DFT results

Crystal; Space group; Method; Remark; Result; experiment
alpha-Nb2C; Pnma; anisotropic Eliashberg theory in r2SCAN; -; anisotropic Eliashberg T_c (r2SCAN, with any spin-orbit correction) 0.0 K; -
Y2GeCl2; R-3m; r2SCAN with spin-orbit coupling; -; "Rashba character of the spin texture around the conduction band minimum in r²SCAN 0.00 %; valence-band-edge valley splitting calculated with r²SCAN 0.000 meV"; -
Ca3Al2P4; C2/c; hybrid DFT (HSE06); -; calculated lowest direct bandgap 1.90 eV; -
SrLu2S4; Pnma; DFT (r2SCAN); -; "r2SCAN-BTE κ_l ∥ a at 300 K 1.91 W/mK; component of the lattice thermal conductivity tensor along b at 300 K (DFT-r2SCAN, BTE) 4.50 W/mK; κ_ph ∥ c (300 K, BTE, r2SCAN) 2.45 W/mK; mean free path above which phonons carry half of the heat at 300 K (Boltzmann transport, r²SCAN) 40.1 nm; κ_L (avg., isotopically pure, 300 K, r2SCAN-BTE) 2.97 W/mK; four-phonon contribution to the total scattering rate of heat-carrying phonons at 300 K (BTE, r2SCAN) 5.7 %"; -
In3Se4; R-3m; r2SCAN+rVV10, for the best-conducting or the mean polarisation; above a zero of ε1 at 1.26 eV that is too damped to count; E_pl of the lowest plasmon mode (best-conducting or average polarization) 15.49 eV; -
delafossite CuInO2; -; hybrid DFT (HSE06); without LO-TO splitting; maximum zone-center phonon frequency (no LO-TO splitting) 675 cm^-1; highest zone-centre phonon 678 cm⁻¹ (3-layer polytype, powder, Raman)
RbHI2; I4/mcm; hybrid DFT (HSE06); -; calculated lowest direct bandgap 4.79 eV; -
double perovskite Ba2MnMoO6; Fm-3m; Boltzmann equation in r2SCAN+U; -; "coherence fraction κ_C/κ_L at 300 K (r2SCAN+U, BTE) 9.94 %; mean relative phonon linewidth at 300 K (BTE, r2SCAN+U) 2.89 %"; -
GeS2; Fdd2; hybrid DFT (HSE06); -; calculated E_g 3.57 eV; GeS2 (phase not stated): band gap 3.4 eV
InSnBi; I41md; r2SCAN+rVV10; -; "spectral bandwidth of optical hyperbolicity 0.00 eV; CIE 1976 a,b chroma 2; L* value 73.4; redness (a*) 2; b* color value (+ yellow, − blue) -2; smallest eigenvalue of the plasma frequency tensor 1.70 eV"; -
(10-1)-oriented ScTi5N6 surface; C2/m; DFT (r2SCAN); -; work function Φ 2.58 eV; -
Mo2O3; R-3c; DFT (r2SCAN); -; "mean free path above which phonons carry half of the heat at 300 K (Boltzmann transport, r²SCAN) 72.8 nm; four-phonon contribution to the total scattering rate of heat-carrying phonons at 300 K (BTE, r2SCAN) 1.0 %"; -
Ba5Te3I3; C2/m; r2SCAN, from the Fermi surface; -; directionally averaged Drude plasma energy 1.94 eV; -
Th3Cd2C; Cmmm; Ziman's formula (on r2SCAN's electron-phonon coupling, with PBEsol's spin-orbit correction); -; relative increase in electron-phonon resistivity with temperature at 300 K in r²SCAN (spin-orbit correction included, if any) 0.353 % per K; -
Mg2Zn3SeS4; I-4m2; DFT (r2SCAN); -; "r2SCAN-BTE κ_l ∥ a at 300 K 15.58 W/mK; component of the lattice thermal conductivity tensor along b at 300 K (DFT-r2SCAN, BTE) 15.58 W/mK; κ_ph ∥ c (300 K, BTE, r2SCAN) 8.68 W/mK; mean free path above which phonons carry half of the heat at 300 K (Boltzmann transport, r²SCAN) 109.0 nm; κ_L (avg., isotopically pure, 300 K, r2SCAN-BTE) 13.95 W/mK; four-phonon contribution to the total scattering rate of heat-carrying phonons at 300 K (BTE, r2SCAN) 12.7 %"; -
YRh4Ga3; R-3m; DFT (r2SCAN); -; volume per atom 15.1 Å^3/atom; -